With PBE, we obtain for Zn₄S₃Se (P3m1) a harmonic mean of the directional hole effective masses of 0.385 m_e. Calculations on NbTaTi₂O₈ (Pm) (biaxial ε∥ = +1.6%, (100) plane) with PET-OMat-S (machine-learned potential) yield a strain energy Es of 4.781 meV atom⁻¹ and a half-trace of the in-plane stress tensor (compression negative) of 4.104 GPa. With HSE06@PBE, we obtain for zinc-blende AlAs (F-43m) a calculated min. direct gap of 2.769 eV. In the lab, it shows a smallest direct gap of 3.0 eV (approximate). Calculations on ZrNbP (Pnma) (-1.2% biaxial strain in the (001) plane) with PBEsol yield a unit cell dimension a of 6.747 angstrom, a lattice constant b of 3.498 angstrom, a unit-cell edge length c of 8.303 angstrom, a mass per unit volume of 7.291 g/cm3, a mean distance to the closest neighbouring atom of 2.567 angstrom and a minimum first-shell distance around Nb of 2.519 angstrom. Measurements on ZrNbP (Pnma) find a = 6.89, b = 3.573, c = 8.358 Å (Guinier X-ray powder diffraction, on the paper's own axes). Calculations on In2GaSe3 (C2/m) with PET-OMat-S+D3(BJ) (machine-learned potential) yield a mean atomic volume of 25.5 Å^3/atom. Calculations on Al3Ta3N8 (P-6) with r2SCAN (remark: doubtful: it includes the strain energy of another functional's geometry) yield a formation energy of -1.26 eV per atom. With PET-OMAD-S (machine-learned potential), we obtain for ZnCdTe₂ (P3m1) (biaxial ε∥ = -3%, (0001) plane) (remark: without LO-TO splitting) a highest Γ-point phonon frequency of 184 1/cm. With PBE, we obtain for PtRbCsCl₆ (F-43m) a calculated min. direct gap of 1.938 eV. Calculations on Hf2ZrSe6 (P-3m1) (+0.8% biaxial strain in the (0001) plane) with PBE+D3(BJ) yield a strain energy Es of 1.242 meV atom⁻¹ and a half-trace of the in-plane stress tensor (compression negative) of 1.067 GPa. With PBE, we obtain for L10 FePd (FM spin arrangement) a net magnetic moment μ of 1.61 μB per atom. In the lab, FePd (disordered fcc, Fm-3m) shows a saturation moment per atom of 1.5 μB (298 K, atomically disordered). Calculations on Hf₂PbCaO₆ (Amm2) (at 2.5 gigapascals) with MACE-MPA-0 (machine-learned potential) yield a mean atomic volume of 13.6 Å^3/atom. With r2SCAN, we obtain for PbGeSiO6 (P2) a unit cell dimension a of 5.410 angstrom, a lattice constant b of 6.008 angstrom, a unit-cell edge length c of 5.516 angstrom, a mass per unit volume of 4.246 g/cm3, a mean distance to the closest neighbouring atom of 1.702 angstrom and a cell angle beta (conventional cell) of 118.2 °. Calculations on CoCr2O4 (F-43m) (-2.25% biaxial strain in the (111) plane) with PBE yield a net magnetic moment μ of 0.86 μB per atom. As measured, unstrained CoCr2O4 (phase not stated) has a saturation moment per atom of 0.0257 μB (4.2 K, measured at 10 kOe). With PBE, we obtain for a sheet of PbO an ionization potential of 4.57 eV. Calculations on 4H-silicon carbide (biaxial ε∥ = -1%, (10-10) plane) with HSE06@PBE yield a calculated min. direct gap of 4.390 eV. Measurements on unstrained SiC (3C, F-43m) find a smallest direct gap of 5.8 eV (X5v-X1c critical point transition, assigned with band calculation, reflectivity). Calculations on SnGe3Te4 (C2/m) (-3.6% uniaxial strain along [100], other dimensions held) with PBEsol yield a strain energy Es of 10.39 meV atom⁻¹ and a uniaxial stress σ (positive in tension) of -3.289 GPa. With PET-OMat-S (machine-learned potential), we obtain for silver antimony sulfide (AgSbS₂) (Pmmm) a formation energy of -0.03 eV per atom. In experiments on AgSbS2 (phase not stated), the formation enthalpy is -103 kJ/mol (298 K, EMF). Calculations on SnGeTe4 (Cmmm) with PBE yield a calculated electronic band gap of 0.00 eV. With LDA, we obtain for a free-standing 2D crystal of ZrHfN₂I₂ a unit cell dimension a of 3.652 angstrom, a mean distance to the closest neighbouring atom of 2.424 angstrom and a separation of the outermost nuclei along the surface normal of 6.852 angstrom. With PBEsol, we obtain for MoTaN₂ (P-6) ([11-20] axis strained uniaxially by +2%) a calculated electronic band gap of 0.00 eV. Calculations on Al₃In₂N₂As₃ (R3m) (at 2 gigapascals) with PBEsol yield a D(E) averaged from about 0.2 eV below to about 0.2 eV above EF of 0.077 states/eV per atom. With BKS (force field), we obtain for cristobalite silica (P4₁2₁2) a mean atomic volume of 13.2 Å^3/atom. Measurements on it find a volume of 14.27 Å³/atom (diffraction). Calculations on VNa₈P₄ (Fd-3m) with PBE yield a largest atomic spin magnetic moment of 0.910 μB. With PBEsol, we obtain for ilmenite sodium bismuthate an electron band mass of 0.35 m_e.